Q: What does PBEsol give for In5Ga3Se8 (Pm) (on the lattice of In5Ga3S8)?
A: The mean nearest-neighbor separation is 2.509 angstrom and the mean distance between the selenium site and the 3 closest atoms is 2.573 angstrom.

Task: estimate the HSE06 result for Fe3B (I-42m) (-3.6% biaxial strain in the (100) plane, other dimensions held).
Answer: calculated energy gap 0.00 eV

Q: What does LDA give for ordered BaMg0.75Zn0.25 (No. 123) (remark: without LO-TO splitting)?
A: The highest optical phonon frequency at Γ is 164 1/cm.

Task: estimate the HSE06 result for PbCs2F2I4 (No. 139).
Answer: calculated minimum direct band gap 1.305 eV

Task: estimate the r²SCAN result for Zr3RuZn2 (I4/mmm) (I4/mmm order with 56% unlike pairs).
Answer: ΔHf -0.41 eV/atom

Task: estimate the r²SCAN+D4 result for Hg2CdS2Se (No. 160) (-0.75% biaxial strain in the (0001) plane).
Answer: E(ε) − E(0) 0.930 meV per atom and average in-plane stress (tensile positive) -0.682 GPa

Q: What does HSE06 give for Co3TaB2 (No. 191)?
A: The calculated energy gap is 0.00 eV.

Q: What does HSE06 give for Na2AgTlF6 (R3) (-3% biaxial strain in the (11-20) plane, other dimensions held)?
A: The calculated energy gap is 2.84 eV.

Q: What does r²SCAN give for Pd6AuCu3 (No. 5)?
A: The mean distance between the palladium site and the 12 closest atoms is 2.728 angstrom.

Task: estimate the AM05 result for ordered In0.5Ga0.5P (No. 156) (+1.5% biaxial strain in the (0001) plane).
Answer: calculated minimum direct band gap 0.524 eV
In the lab, unstrained In0.5Ga0.5P (alloy, F-43m) shows a band gap of 1.9 eV (295 K).

Task: estimate the rVV10 result for C7H9N (No. 15) (at 3 GPa).
Answer: calculated energy gap 3.17 eV

Q: What does r²SCAN+rVV10 give for CSe2 (No. 136)?
A: The mean atomic volume is 29.9 Å^3/atom.

Task: estimate the DD-r²SCANH result for C22H24Se4 (No. 2).
Answer: calculated minimum direct band gap 3.385 eV

Q: What does r²SCAN+D3(BJ) give for Cl (No. 64) (at 1.5 GPa)?
A: The softest optical mode frequency at q = 0 (negative if unstable) is 58.19 1/cm.

Q: What does r²SCAN give for Cu7Fe (No. 225) (on the lattice of FeIr7)?
A: The magnetic moment is 0.40 μB per atom.

Task: estimate the r²SCAN result for UCs2O2Cl4 (No. 12) (remark: without LO-TO splitting).
Answer: highest optical phonon frequency at Γ 910 1/cm
As measured, it has a highest zone-centre phonon of 922 cm⁻¹ (infrared spectroscopy).

Q: What does HSE06 give for Al2BiLaO6 (No. 164)?
A: The strong-absorption onset (α = 10 μm⁻¹) is 5.071 eV, the reflectance at 589 nm is 13.22 %, the refractive index n (λ = 589 nm) is 2.143, the k at 589 nm is 0.000, the refractive index n (λ = 193 nm) is 2.527 and the k at 193 nm is 0.981.

Task: estimate the r²SCAN result for Mg6S4SeTe (Cm).
Answer: density 2.672 g/cm³, mean nearest-neighbor separation 2.486 angstrom, a-axis length 21.43 angstrom, b-axis length 4.134 angstrom, c 7.146 angstrom and lattice parameter β (conventional cell) 109.3 degrees

Q: What does PBEsol give for Hf2AuNiCu2In2 (P-4m2)?
A: The ΔHf is -0.33 eV/atom.

Task: estimate the GFN1-xTB (tight binding) result for Nb8Re (I4/mmm).
Answer: bulk elastic modulus 103 GPa

Q: What does r²SCAN give for PtBaSi (No. 198) (on the lattice of BaRhSi)?
A: The density of electronic states g(E) within roughly 0.4 eV on either side of the Fermi level is 0.271 states/eV per atom.

Task: estimate the r²SCAN result for InLa3N2 (No. 194).
Answer: ΔHf -1.21 eV/atom

Task: estimate the PBEsol result for Nb2RuCo3 (R-3m).
Answer: mean atomic volume 12.9 Å^3/atom

Task: estimate the M05-2X result for ordered Si0.5Sn0.5 (No. 82).
Answer: calculated minimum direct band gap 3.345 eV

Task: estimate the PET-OMat-S (machine-learned potential) result for ScGaB2O6 (R-3).
Answer: bulk elastic modulus 171 GPa

Task: estimate the SCAN0 result for Cd4Hg2S3Se3 (No. 156) (at 1 GPa).
Answer: calculated energy gap 1.77 eV

Q: What does r²SCAN give for CaCd2AsSb (P3m1) (remark: without LO-TO splitting)?
A: The highest optical phonon frequency at Γ is 176 1/cm.

Q: What does LDA give for Ni3Pd3GeSi5 (No. 99) (-3.6% uniaxial strain along [110], other dimensions held)?
A: The density of electronic states g(E) within roughly 0.4 eV on either side of the Fermi level is 0.297 states/eV per atom.

Q: What does HSE06 give for perovskite InBiO3 (No. 33) (+2.25% biaxial strain in the (100) plane)?
A: The calculated minimum direct band gap is 4.341 eV and the median optical transition energy E_med is 7.322 eV.

Q: What does r²SCAN give for ordered Sr2.5Ca0.5Cd2 (No. 123) (-2% biaxial strain in the (001) plane)?
A: The mean atomic volume is 35.3 Å^3/atom.

Task: estimate the WC result for TaCo2 (Fd-3m).
Answer: density of electronic states g(E) within roughly 0.2 eV on either side of the Fermi level 1.407 states/eV per atom, DOS spin polarization near EF -15.10 % and maximum local spin moment 0.291 μ_B

Task: estimate the r²SCAN result for Hf (Im-3m).
Answer: density of electronic states g(E) within roughly 0.2 eV on either side of the Fermi level 1.840 states/eV per atom and mean Fermi velocity ⟨vF⟩ 3.961 10⁵ m/s